{"compound": "Lu2Te3", "space_group": "R-3c, no. 167", "method": "optB88-vdW", "remark": "doubtful: the cell isn't fully relaxed", "direction-averaged hole mass mh (harmonic mean) [m_0]": 0.240}
{"compound": "ordered ZnS0.5Se0.5", "space_group": "P-4m2, no. 115", "method": "MS2", "cell volume per atom [Å³/atom]": 20.9}
{"compound": "MoSn2S6", "space_group": "C2/m, no. 12", "method": "rev-vdW-DF2", "cell volume per atom [Å³/atom]": 21.4}
{"compound": "SrPbZr2O6", "space_group": "Pmm2", "system": "-1.6% biaxial strain in the (010) plane", "method": "DFT-PBE", "strain energy Es [meV per atom]": 6.050, "average in-plane stress (tensile positive) [GPa]": -4.149}
{"compound": "Ti2MoCN2", "space_group": "P-3m1, no. 164", "method": "DFT-PBEsol", "DOS within ~0.4 eV of EF [states/eV per atom]": 0.400}
{"compound": "rhombohedral CrCl3", "space_group": "R-3, no. 148", "method": "HSEsol", "calculated smallest valence-to-conduction band gap at the same k-point [eV]": 3.909, "largest on-site spin moment [Bohr magnetons]": 2.765, "observed": "optical gap 1.76 eV (single crystal, low-temperature absorbance), ordered moment 2.86 μB (for Cr, at 5.5 K, by neutron diffraction, on a single crystal)"}
{"compound": "WC-type WN", "method": "DFT-PBEsol", "mean Fermi velocity ⟨vF⟩ [10⁵ m/s]": 7.239}
{"compound": "ordered In0.5Ga0.5S", "space_group": "R3m, no. 160", "method": "PBE+D3(BJ)", "stiffness matrix element C13 [GPa]": 11.72, "stiffness matrix element C33 [GPa]": 37.20, "stiffness matrix element C44 [GPa]": 11.79}
{"compound": "W2Nb2Se7Te", "space_group": "Pm", "method": "DFT-PBE", "calculated E_gap [eV]": 0.00}
{"compound": "ordered Ga0.5Al0.5P", "space_group": "P-4m2, no. 115", "system": "-1.5% uniaxial strain along [100]", "method": "DFT-PBE", "remark": "without LO-TO splitting", "highest Γ-point phonon frequency [cm-1]": 429}
{"compound": "trigonal Te", "space_group": "P3221", "system": "+3.6% uniaxial strain along [0001]", "method": "PET-MAD-S 1.6 (machine-learned potential)", "cell volume per atom [Å³/atom]": 36.2, "observed": "unstrained Te (P3121): volume 33.99 Å³/atom (diffraction)"}
{"compound": "Cs2SiF6", "space_group": "Fm-3m, no. 225", "method": "r2SCAN+D3(BJ)-ATM", "remark": "without LO-TO splitting", "highest Γ-point phonon frequency [cm-1]": 721, "observed": "highest zone-centre phonon 723 cm⁻¹ (powder, infrared absorption in Nujol mull)"}